First-principles data

[DFT (r2SCAN)] Zn17FeW18N36 [C2/m], (20-1) surface (remark: perhaps lowered by a distortion): γ_surf = 2.29 J/m²
[r2SCAN+rVV10] AlLiNa2P2 [Cmce], (010) surface: semi-local DFT electron affinity (EA) = 0.62 eV, ionization potential (semilocal DFT) = 2.92 eV
[DFT (r2SCAN)] Au2InBi [Pm]: modulus of elasticity in shear = 15 GPa, modulus of elasticity in tension = 43 GPa
[r2SCAN+rVV10] Ca2LaIr [Pnma], (031) surface: γ_surf = 0.69 J/m²
[r2SCAN+rVV10] SbSe6Sn3 [P21/m]: formation energy per atom = -0.37 eV/atom
[r2SCAN+rVV10] NaPrTe2 [Fd-3m]: bulk modulus = 33 GPa
[r2SCAN+rVV10] Lu2WO6 [P2/c]: magnetic moment = 0.00 μ_B/atom
[DFT (r2SCAN)] Ba15F24MnO4 [Cm], (010) surface: γ_surf = 0.42 J/m²
[DFT (r2SCAN)] Hf3Zr2Ni2 [C2/c]: mass density = 10.15 g/cm^3, formation energy ΔEcp relative to the most competing phases = 73 meV/atom, cohesive energy = 5.91 eV/atom, density of states at the Fermi level = 0.85 per eV per atom
[the study of adsorption in BEEF-vdW (on RPBE's structures)] AsCuSiZr [P4/nmm], (001) surface, slab: large: σ_BEEF-vdW(ΔE_ads(O)) = 0.39 eV
[DFT (r2SCAN)] Ca4K2O16Si4U [P-1]: volume per atom = 14.5 Å³/atom [expt.: volume = 14.45 Å³/atom (296 K, diffraction)]
[r2SCAN+D4] F32GeH16N16O48Xe15 [Cm]: volume per atom = 14.5 Å³/atom
[r2SCAN+rVV10] In2Te4V [P-3m1], (0001) surface: γ_surf = 0.13 J/m²
[DFT-PBEsol] Co7Fe [Im-3m]: formation energy per atom = 0.09 eV/atom
[DFT (r2SCAN)] Ge2NiZr3 [Pnma]: modulus of elasticity in shear = 74 GPa, modulus of elasticity in tension = 187 GPa
[r2SCAN+rVV10] CGaMn3 [Pm-3m]: formation energy per atom = -0.18 eV/atom